| Formula | Symmetry | System | Method | Remark | Result | experimental value |
|---|---|---|---|---|---|---|
| Y2Sb6Si2B9N9Te6 | P3 | - | r2SCAN+D4 | - | ΔHf -0.98 eV per atom | - |
| AuBaKTe | P4/nmm, no. 129 | - | DFT-r2SCAN | - | shear elastic modulus 12 GPa; Young's modulus E 31 GPa | - |
| SnCo3Fe2 | P-3m1, no. 164 | - | DFT-r2SCAN | - | magnetic moment 1.83 μB per atom | - |
| RuTiO4 | Cc, no. 9 | - | r2SCAN+U | - | crystallographic density Dx 5.58 g/cc; energy above the convex hull of competing phases 40 meV per atom | - |
| LiGeTe2 | P2/m, no. 10 | (100) slab | r2SCAN+rVV10 | - | VBM depth below vacuum 4.24 eV | - |
| Ru3VSi2 | Cmcm, no. 63 | - | DFT-r2SCAN | the magnetic order is undecided | maximum local magnetic moment 0.98 μ_B; magnetic polarization J 0.00 T; Fermi-level spin polarization magnitude 0.00 %; min(E_non-FM) − EFM 0.0 meV per magnetic atom | - |
| InAgS2 | P2_1/m, no. 11 | - | DFT-r2SCAN | - | compression modulus 38 GPa | InAgS2 (chalcopyrite, I-42d): bulk modulus 54.1 GPa |
| SnMnS2 | Pmn2_1, no. 31 | - | r2SCAN+rVV10 | - | crystallographic density Dx 4.34 g/cc; energy above the convex hull of competing phases 24 meV per atom; cohesive energy (E_coh) 4.06 eV per atom | - |
| Zr5N6 | Cmcm, no. 63 | - | DFT-r2SCAN | - | compression modulus 233 GPa | - |
| Rh2CoFe6 | I4/mmm, no. 139 | (107) slab | DFT-r2SCAN | - | surface energy per unit area 2.53 J m⁻² | - |
| ludwigite (Mg2FeO5B) | - | - | r2SCAN+U | - | compression modulus 168 GPa | - |
| TaTiC | Pmn2_1, no. 31 | - | DFT-r2SCAN | - | atomic volume 13.5 Å³/atom | - |
| FeF3 | Pnma, no. 62 | - | r2SCAN+U | - | ΔHf -2.51 eV per atom | FeF3 (trigonal, R-3c): formation enthalpy -1042 kJ/mol |
| IrSc2Ni3Ba6O18 | R-3m, no. 166 | - | r2SCAN+U | - | ΔHf -2.38 eV per atom | - |
| TaTiN3 | Ibca, no. 73 | - | DFT-r2SCAN | - | crystallographic density Dx 8.11 g/cc; energy above the convex hull of competing phases 58 meV per atom; cohesive energy (E_coh) 6.82 eV per atom | - |
| Mn12Ti12C5 | F-43m, no. 216 | - | DFT-r2SCAN | - | atomic volume 13.3 Å³/atom | - |
| PtIn2Te5 | P-3m1 | - | r2SCAN+rVV10 | - | crystallographic density Dx 7.76 g/cc; energy above the convex hull of competing phases 44 meV per atom; cohesive energy (E_coh) 3.37 eV per atom; total density of states (TDOS) at EF 0.31 per eV per atom | - |
| Sn2La2Te | I4/mmm, no. 139 | - | DFT-r2SCAN | - | compression modulus 55 GPa | - |
| Ti2Cu3TlS5 | P-6m2, no. 187 | - | DFT-r2SCAN | - | crystallographic density Dx 5.42 g/cc; energy above the convex hull of competing phases 165 meV per atom; cohesive energy (E_coh) 4.27 eV per atom; total density of states (TDOS) at EF 0.25 per eV per atom | - |
| LaTaON2 | Imma | - | DFT-HSE06 | - | calculated minimum direct band gap 1.48 eV | LaTaON2 (alloy, Imma): band gap 2.0 eV (optical measurement) |
| SnBiYO6 | P321, no. 150 | - | r2SCAN+rVV10 | - | atomic volume 13.2 Å³/atom | - |
| NiCdMg3Ca2S7 | R3m, no. 160 | - | DFT-r2SCAN | - | atomic volume 18.9 Å³/atom | - |
| FeMnZr | P3m1, no. 156 | - | DFT-r2SCAN | - | shear elastic modulus 72 GPa; Young's modulus E 171 GPa | - |
| Cu5YO4 | P2/c, no. 13 | - | DFT-r2SCAN | - | ΔHf -1.29 eV per atom | - |